Simulation summary

| Crystal | Space group | Theory | Calculated lowest direct band-gap energy E$_{dir}$ [eV] | experiment |
|---|---|---|---|---|
| sodium bismuth sulfide | #141 | HSE | 1.364 | NaBiS2 (alloy, Fm-3m): band gap 1.4 eV (nanostructure, optical absorption) |